Simulation summary

* indium monosulfide (Pnnm, #58), shear strain of +3% between the [100] and [001] directions: MS2 theoretical bandgap energy 1.71 eV [expt.: unstrained InS (orthorhombic, Pnnm): band gap 2.11 eV (single crystal, 10 K, optical absorption)]
* Sr$_{3}$ZrTiRuO$_{9}$ (P3m1, #156), under uniaxial strain of -0.8% in the [0001] direction: MACE-MPA-0 (machine-learned potential) mean atomic volume 13.2 Å^3/atom
* SnGeTe$_{2}$ (P4/mmm, #123): LDA mean atomic volume 28.1 Å^3/atom
* La$_{2}$ScInO$_{6}$ (P2$_{1}$/c, #14), +2.4% biaxial strain parallel to (001): MACE-MPA-0 (machine-learned potential) strain-induced change in total energy 11.86 meV/atom, average in-plane stress (tensile positive) 5.499 GPa
* Ga$_{4}$TeSe$_{3}$ (P$\bar{3}$m1, #164): LDA theoretical minimum vertical band gap 0.484 eV
* Hf$_{2}$Ti$_{3}$N$_{5}$ (Immm, #71): r²SCAN average DOS within approximately ±0.2 eV of the Fermi level 0.372 states/eV per atom
* indium niobate (Pban, #50): HSE06@PBE theoretical bandgap energy 3.97 eV
* alpha-cesium lead iodide (Pm$\bar{3}$m, #221): PBE0@PBE theoretical minimum vertical band gap 2.615 eV